First-principles data

Task: estimate the MACE-MPA-0 (machine-learned potential) result for the neutral Ga vacancy (V(Ga)) (5-fold site) in AuBa2Ga3Ge4 (No. 115) (30-atom cell, from the pure elements).
Answer: formation energy E_f 0.87 eV

Task: estimate the HSE06 result for the (100) face of C3Mg2 (No. 12) (18.6 Å film).
Answer: calculated direct gap Eg,dir 1.988 eV

Q: What does HSEsol give for the (001) face of monoclinic NaS2Sb (No. 15) (5.7 Å film)?
A: The calculated direct gap Eg,dir is 1.748 eV.
Experiment gives NaS2Sb (alloy, Fm-3m) a smallest direct gap of 2.0 eV (film, optical absorption).

Task: estimate the PBEsol result for Rb2CdZn2O4 (C2/m) (remark: without LO-TO splitting).
Answer: highest optical phonon frequency at Γ 461 cm^-1

Task: estimate the HSE06 result for the neutral S vacancy (V(S)) (next to 6 Sc) in C2S2Sc3Y (No. 156) (32-atom cell, from the pure elements) (remark: doubtful: it includes the strain energy of another functional's geometry).
Answer: formation energy E_f 4.62 eV

Task: estimate the r²SCAN result for Co2NiY3 (No. 123).
Answer: enthalpy of formation -0.21 eV per atom

Task: estimate the r²SCAN result for the (100) face of Br4Cs2I2Tc (No. 139) (7.8 Å film).
Answer: work function 5.55 eV

Task: estimate the r²SCAN result for substitutional Sb on the Ti site (Sb(Ti)) in Cu2Rb2S4Ti (No. 132) (1 in 4) (remark: doubtful).
Answer: total spin moment per cell 0.333 μB and largest single-site spin moment (m_max) 0.093 μB

Q: What does SCAN give for the (11-20) face of AcNaPo2 (No. 166) (9.6 Å film)?
A: The ionization potential is 4.57 eV.

Q: What does vdW-DF give for Ir3Nb2Ru (No. 10)?
A: The density of states N(E) averaged over approximately EF ± 0.4 eV is 0.564 states/eV per atom.

Q: What does r²SCAN give for the (110) face of AgAt (No. 216) (9.4 Å film)?
A: The E_surf is 0.10 J/m^2.

Task: estimate the PBEsol result for Au substituting for Ca in cubic CaSiO3 perovskite (Pm-3m) (1 in 8) (remark: doubtful: the moment doesn't fit the electron count, so bands are partly filled on this k-mesh).
Answer: total spin moment per cell 0.672 μB and largest single-site spin moment (m_max) 0.265 μB

Task: estimate the optB88-vdW result for the (100) surface of ZrTaSi (P4/nmm) (9.5 Å film).
Answer: calculated band-gap energy 0.00 eV

Q: What does HSE06 give for Ba4SbTe2Br (I4/mmm)?
A: The enthalpy of formation is -1.90 eV per atom.

Task: estimate the PBEsol result for the (100) surface of CuAsO4 (I41md) (9.5 Å film).
Answer: E_surf 0.45 J/m^2

Q: What does PBEsol give for a neutral Tl-on-Zn antisite in LiTlZnSe2 (C2/m) (30-atom cell) (remark: doubtful)?
A: The total spin moment per cell is 0.303 μB and the largest single-site spin moment (m_max) is 0.042 μB.

Q: What does LDA give for C substituting for P (next to 1 Al and 3 Ga) in Ga2Al2NP3 (P3m1) (16.7% C) (remark: doubtful)?
A: The total spin moment per cell is 0.000 μB and the largest single-site spin moment (m_max) is 0.000 μB.

Q: What does PBEsol give for the (110) face of Ag2AlTi (No. 123) (6.3 Å film)?
A: The net magnetization is 0.12 μB/atom.

Q: What does PBEsol give for the (11-20) face of AsGa2InN2 (No. 156) (3.6 Å film)?
A: The E_vac − E_CBM is 3.61 eV.

Q: What does r2SCAN+D3(BJ) give for substitutional Ge on the Sn site (Ge(Sn)) (site 2 of 4) in ordered SnS1.5Te0.5 (No. 6) (1 in 8)?
A: The unit cell dimension a is 6.491 Å, the length of lattice vector b is 3.717 Å, the unit-cell edge length c is 12.48 Å, the average bond length at the dopant site (6 nearest neighbors) is 2.503 Å and the volume change per atom is -2.256 %.

Task: estimate the PBEsol result for Au3Hf2Rh (No. 99).
Answer: enthalpy of formation -0.70 eV per atom

Task: estimate the PBEsol result for Ta4W3 (Fmmm) (remark: doubtful: it relaxed to a cell whose proportions differ from the given one's by over 8%).
Answer: V/N 16.7 Å3/atom

Task: estimate the r²SCAN result for substitutional Al on the Mg site (Al(Mg)) (site 3 of 3) in InMg5 (No. 12) (1 in 45).
Answer: density of states N(E) averaged over approximately EF ± 0.4 eV 0.365 states/eV per atom

Q: What does r²SCAN give for I substituting for Se in In2GaTe2Se (C2) (1 in 5)?
A: The unit cell dimension a is 7.553 Å, the length of lattice vector b is 12.73 Å, the unit-cell edge length c is 4.261 Å, the average bond length at the dopant site (6 nearest neighbors) is 3.247 Å and the volume change per atom is 3.579 %.

Q: What does PBEsol give for substitutional Ru on the Co site (Ru(Co)) (next to 8 Co) in Co5Fe3 (No. 166) (1 in 20)?
A: The substitution energy is 0.65 eV.

Task: estimate the HSE06 result for a (110) slab of Pt2SrZr (about 10 Å thick (on the ordered crystal's own axes), with Ca for the outermost Sr).
Answer: density of states N(E) averaged over approximately EF ± 0.2 eV 0.490 states/eV per atom

Q: What does PET-MAD-S 1.6 (machine-learned potential) give for substitutional Al on the Sn site (Al(Sn)) in S4SnTi (No. 30) (1 in 4)?
A: The substitution energy is -1.48 eV.

Q: What does r²SCAN give for substitutional Cd on the In site (Cd(In)) in Hg2In2Sr (No. 139) (1 in 10)?
A: The unit cell dimension a is 4.637 Å, the unit-cell edge length c is 12.71 Å, the average bond length at the dopant site (8 nearest neighbors) is 3.077 Å and the volume change per atom is 0.000 %.

Q: What does MACE-MPA-0 (machine-learned potential) give for AsP2Sr (No. 8)?
A: The V/N is 23.6 Å3/atom.

Q: What does r²SCAN give for antiperovskite Ba3OSn?
A: The unit cell dimension a is 5.467 Å.
As measured, it has a = 5.448 Å (antiperovskite).

Q: What does r²SCAN give for a (11-20) slab of CW2 (about 10 Å thick)?
A: The work function is 3.82 eV.

Q: What does MACE-MPA-0 (machine-learned potential) give for a neutral In antisite on the Ga site (In(Ga)) (site 3 of 3) in ordered In0.4Ga0.6N (No. 8) (30-atom cell, from the pure elements)?
A: The formation energy E_f is 1.00 eV.